Within DFT (PBEsol), hexagonal potassium antimonide is found to have a volume of 41.9 Å³/atom. Experiment gives it a volume of 42.02 Å³/atom (diffraction). ordered Ge$_{0.25}$Si$_{0.75}$ [P3m1] (+0.8% biaxial strain in the (0001) plane) was studied in GFN1-xTB (tight binding), where its volume equals 22.8 Å³/atom. Zn$_2$SO [P-4m2] was studied in DFT (PBE), where its volume equals 15.8 Å³/atom. strontium nitride hydride (Sr$_2$NH) [R-3m] (+2.4% uniaxial strain along [11-20]) was studied in PBE+D4, where its volume equals 19.8 Å³/atom. cubic SrF2 [Fm-3m] was studied in vdW-DF-cx, where its volume equals 16.0 Å³/atom. In the lab, SrF2 (Fm-3m) shows a volume of 16.26 Å³/atom (diffraction). ordered Mo$_3$Si$_{0.5}$Ge$_{0.5}$ [Pm-3] was studied in DFT-LDA, where its volume equals 14.3 Å³/atom. rock-salt silver chloride (at 2 GPa) was studied in PET-OMAD-S (machine-learned potential), where its volume equals 19.5 Å³/atom. When AgCl (Fm-3m) at ambient pressure is measured, the volume is 21.33 Å³/atom (diffraction). Within DFT (PBEsol), ordered LiI$_{0.5}$Cl$_{0.5}$ [P4/mmm] is found to have a volume of 21.5 Å³/atom. rhombohedral sodium azide was studied in SevenNet-l3i5 (machine-learned potential), where its volume equals 15.2 Å³/atom. Within DFT (PBEsol), Ni$_2$RuAl$_3$ [P-3m1] is found to have a volume of 12.3 Å³/atom. Within DFT (PBEsol), FeB-type titanium monosilicide is found to have a volume of 14.5 Å³/atom. ordered Cd$_{0.5}$Zn$_{0.5}$S [P-4m2] was studied in DFT-LDA, where its volume equals 21.0 Å³/atom.